Calculations on Nb2WCrN2 (space group P4mm) with r2SCAN yield a volume of 11.8 Å³ per atom. Calculations on PdNiSi₂ (space group Pmn2₁, #31) with SevenNet-0 (machine-learned potential) (remark: doubtful: it relaxed to a cell whose proportions differ from the given one's by over 8%) yield a volume of 13.5 Å³ per atom. In the lab, TiGe2 (Fddd) shows a volume of 15.97 Å³/atom (diffraction). With MACE-MPA-0 (machine-learned potential), we obtain for TiSi2-type TiGe₂ a volume of 16.0 Å³ per atom. With Stillinger-Weber (force field), we obtain for Cd₂ZnS₃ (space group I4̄m2, #119) a volume of 23.0 Å³ per atom. Experimentally, HfTe5 (Cmcm) has a volume of 32.95 Å³/atom (diffraction). With r2SCAN+D3(BJ), we obtain for HfTe₅ (space group Cmcm, #63) a volume of 33.4 Å³ per atom. Calculations on Hg₄ZnCdTe₆ (space group C2, #5) with PBE yield a volume of 32.5 Å³ per atom. In the lab, InCuO2 (R-3m) shows a volume of 13.60 Å³/atom (diffraction). Calculations on delafossite InCuO2 (space group R-3m) with PBE+U yield a volume of 14.5 Å³ per atom. With SevenNet-0 (machine-learned potential), we obtain for Ga₃AlO₆ (space group R3, #146) a volume of 9.7 Å³ per atom. In experiments on ScAlO3 (Pnma), the volume is 9.30 Å³/atom (diffraction). Calculations on ScAlO₃ (space group R32, #155) with LDA yield a volume of 9.8 Å³ per atom. Calculations on W₃MoTe₈ (space group Pm, #6) with PBE+D3(BJ) yield a volume of 24.6 Å³ per atom. With PBE, we obtain for K3TaNb2O9 (space group Amm2) a volume of 13.3 Å³ per atom. Calculations on TiIrSi (space group Pnma, #62) with PET-MAD-S 1.6 (machine-learned potential) yield a volume of 14.5 Å³ per atom. When YTaO4 (P2/c) is measured, the volume is 12.21 Å³/atom (diffraction). Calculations on M'-type YTaO₄ with PET-OMAD-S (machine-learned potential) yield a volume of 12.1 Å³ per atom. Calculations on MnFePtGa (space group F-43m) with MACE-MPA-0 (machine-learned potential) yield a volume of 13.8 Å³ per atom. With PBEsol, we obtain for BaSrSnPbO6 (space group F-43m) a volume of 14.5 Å³ per atom. Calculations on Ba₂ZrTiO₆ (space group P4/mmm, #123) with PBE yield a volume of 14.1 Å³ per atom. Calculations on In4PAs3 (space group Pm) with RPBE yield a volume of 29.8 Å³ per atom. With r2SCAN, we obtain for LaNi₂Ge₂ (space group I4/mmm, #139) a volume of 17.3 Å³ per atom. In the lab, HfSiO4 (I41/amd) shows a volume of 10.73 Å³/atom (diffraction). With PBEsol, we obtain for HfSiO₄ (space group Cmmm, #65) a volume of 10.1 Å³ per atom. With LDA, we obtain for LaPd₂Sb₂ (space group P4/nmm, #129) a volume of 21.9 Å³ per atom. In the lab, ZnS (F-43m) shows a volume of 20.51 Å³/atom (diffraction). With PBE, we obtain for zincblende ZnS (space group F4̄3m, #216) a volume of 20.2 Å³ per atom. Experiment gives Mg2Hg (Pnma) a volume of 21.05 Å³/atom (diffraction). Calculations on Mg₂Hg (space group Pnma, #62) with LDA yield a volume of 19.4 Å³ per atom. With EAM (force field), we obtain for Ni₂Al₅ (space group C2/m, #12) (remark: doubtful: it relaxed to a cell whose proportions differ from the given one's by over 8%) a volume of 13.6 Å³ per atom. When NiFe (P4/mmm) is measured, the volume is 11.49 Å³/atom (diffraction). Calculations on L10 NiFe (space group P4/mmm) with EAM (force field) yield a volume of 10.3 Å³ per atom. Calculations on LaO (space group Fm3̄m, #225) with SevenNet-l3i5 (machine-learned potential) yield a volume of 17.2 Å³ per atom. Calculations on CaCu₅ (space group P6/mmm, #191) with MACE-MPA-0 (machine-learned potential) yield a volume of 15.4 Å³ per atom. Calculations on Mg6SeS5 (space group P31m) with PBEsol yield a volume of 23.1 Å³ per atom. Calculations on Sc2GeSiO7 (space group Cm) with SevenNet-0+D3(BJ) (machine-learned potential) yield a volume of 12.1 Å³ per atom. With PET-OMat-S (machine-learned potential), we obtain for InGaAl₄N₆ (space group Cm, #8) a volume of 11.6 Å³ per atom. Experimentally, CoSi2 (Fm-3m) has a volume of 12.87 Å³/atom (diffraction). Calculations on fluorite-type CoSi₂ (space group Fm3̄m, #225) with r2SCAN yield a volume of 12.5 Å³ per atom. Calculations on BiNbTe₄ (space group Imma, #74) with PBEsol yield a volume of 32.3 Å³ per atom. Experiment gives AgBr (Fm-3m) a volume of 24.07 Å³/atom (diffraction). With r2SCAN+D3(BJ), we obtain for AgBr (space group F-43m) a volume of 29.8 Å³ per atom.